## Fe₃MnW₂ (R3̄m)
DFT-r2SCAN results
modulus of the Mn atomic spin moment with SO coupling: 2.71 μ_B
modulus of the Fe atomic spin moment with SO coupling: 2.39 μ_B

## Tl₂U₃O₁₄Te₂ (P1̄)
r2SCAN with spin–orbit coupling results
VB spin splitting: 0.00 meV
valence-band spin-splitting coefficient α: 0.00 eV Å
conduction-band spin splitting: 0.00 meV
spin-splitting parameter α of the conduction band: 0.00 eV Å

## C₁₆H₃₈Cl₂CuN₆O₈ (P1̄)
r2SCAN+rVV10 shifted to the HSE06 gap results
absorption threshold for vertical transitions at α = 1 μm⁻¹: 5.44 eV
computed E_onset − Eg: 1.74 eV
absorption threshold for vertical transitions at α = 10 μm⁻¹: 5.67 eV
coefficient of direct absorption for 589 nm light: 0.00 per μm
ideal solar cell efficiency for a 0.5 μm thick absorber with direct absorption only: 0.0 %

## Mg2Rh4AlSn (P4/mmm)
DFT-r2SCAN results
electric field gradient (EFG) Vzz at rhodium nuclei: -1.22 ×10²¹ V/m²
(Vxx − Vyy)/Vzz at the Rh site: 0.45
electric field gradient (EFG) Vzz at aluminum nuclei: -0.10 ×10²¹ V/m²
(Vxx − Vyy)/Vzz at the Al site: 0.00
magnitude of the Al quadrupole coupling constant: 0.351 MHz
max. NQR freq. (Al): 0.105 MHz

## BiCdAcO (P4/nmm)
r2SCAN+rVV10 results
energy above the ground-state hull: 0.0 meV atom⁻¹
cohesive energy: 4.51 eV per atom
mass per unit volume: 9.40 g cm⁻³
formation energy with SOC: -1.854 eV per atom

## UCs₂Se₂Br₂ (I4/mmm)
r2SCAN+rVV10 results
net magnetization: 0.00 μ_B/atom

## KNaAg2Se2 (P-3m1)
DFT-HSE06 results
computed direct band gap: 0.99 eV
computed Eg (with SOC): 0.95 eV

## BiK₃S₃ (P2₁3)
r2SCAN+rVV10 results
energy above the ground-state hull: 0.0 meV atom⁻¹
cohesive energy: 3.23 eV per atom
mass per unit volume: 3.42 g cm⁻³
formation energy with SOC: -1.117 eV per atom

## Ag₄Y (I4/m)
DFT-r2SCAN results
formation energy: -0.21 eV per atom

## ZrSnP₂O₈ (C2/m)
DFT-r2SCAN results
electron effective mass along [010]: 1.3 m0
electron effective mass along c: 4.3 m0
electron effective mass along a: 13 m0

## C₃H₉AsN₆O₄ (P1̄)
r2SCAN+rVV10 results
Pugh ratio (K/G): 2.59
speed of sound (longitudinal): 4.16 km s⁻¹
transverse elastic wave velocity vt: 2.10 km s⁻¹
average sound speed v_avg: 2.35 km s⁻¹
characteristic Debye temperature Θ: 332 K
κph,min: 1.0 W/mK

## MnGe (manganese monogermanide) (P6₃/mmc)
DFT-r2SCAN results
Mn 3d PDOS at EF (states/eV/Mn atom): 0.23
Ge 4s PDOS at EF (states/eV/Ge atom): 0.037
Ge 4p PDOS at EF (states/eV/Ge atom): 0.23

## Ir₂HfScCa (I4̄m2)
DFT-r2SCAN results
ħω_p (intraband, unscreened): 3.91 eV
minimum unscreened plasma energy over polarizations: 3.15 eV
energy of the lowest plasmon mode: 13.48 eV
solar absorptance at zero transmittance: 50 %
visible light transmittance of a 10 nm film: 27 %
hyperbolic window width: 0.00 eV

## Zn₂YLaGe₂ (P6₃/mmc)
DFT-r2SCAN results
absorptive part of the interband relative permittivity at 3 eV: 15
absorptive part of the interband relative permittivity at 5 eV: 9.8

## HfCa₆S₈ (Fm3̄m)
DFT-r2SCAN results
shortest Hf–S distance: 2.58 Å
shortest Ca–S distance: 2.82 Å

## K₂C₄O₂S₂·2H₂O (P2₁/c)
r2SCAN with spin–orbit coupling results
VB spin splitting: 0.00 meV
valence-band spin-splitting coefficient α: 0.00 eV Å
conduction-band spin splitting: 0.00 meV
spin-splitting parameter α of the conduction band: 0.00 eV Å

## K₂B₁₂H₁₂ (potassium dodecahydro-closo-dodecaborate) (Fm3̄)
DFT-r2SCAN results
V/N: 11.3 Å³/atom
observed: volume 11.55 Å³/atom (diffraction)

## Y3Sb2Se (Immm)
r2SCAN+rVV10 results
volume-normalized absorption cross section of a small nanosphere in water (400–700 nm): 11 μm²/μm³
volume-normalized absorption cross section of a small nanosphere in water (700–1350 nm): 13 μm²/μm³

## KScSnBr6 (P-31c)
r2SCAN+rVV10 results
mh* (ab plane): 7.6 m0
hole eff. mass (c direction): 11 m0

## BaAl2O4 (P212121)
DFT-r2SCAN results
electric field gradient (EFG) Vzz at barium nuclei: 10.4 ×10²¹ V/m²
(Vxx − Vyy)/Vzz at the Ba site: 0.82
magnitude of the Ba quadrupole coupling constant: 59.1 MHz
max. NQR freq. (Ba): 32.7 MHz

## Rh₂SrGeSi (P4/nmm)
DFT-r2SCAN results
shortest Rh–Si distance: 2.44 Å
shortest Rh–Ge distance: 2.51 Å
shortest Sr–Rh distance: 3.22 Å

## KRbGeI₄ (I4mm)
DFT-HSE06 results
computed direct band gap: 1.24 eV
computed Eg (with SOC): 1.10 eV
computed min. direct gap (incl. SOC): 1.10 eV

## Ru₃Sc₃Pa (R3m)
DFT-r2SCAN results
Pa 6d PDOS at EF (states/eV/Pa atom): 0.24
Pa 5f PDOS at EF (states/eV/Pa atom): 0.38
Sc 3d PDOS at EF (states/eV/Sc atom): 0.40
Ru 4d PDOS at EF (states/eV/Ru atom): 0.20

## AuY₂O₄ (I4/mmm)
DFT-r2SCAN results
volume-normalized absorption cross section of a small nanosphere in water (400–700 nm): 4.4 μm²/μm³
volume-normalized absorption cross section of a small nanosphere in water (700–1350 nm): 32 μm²/μm³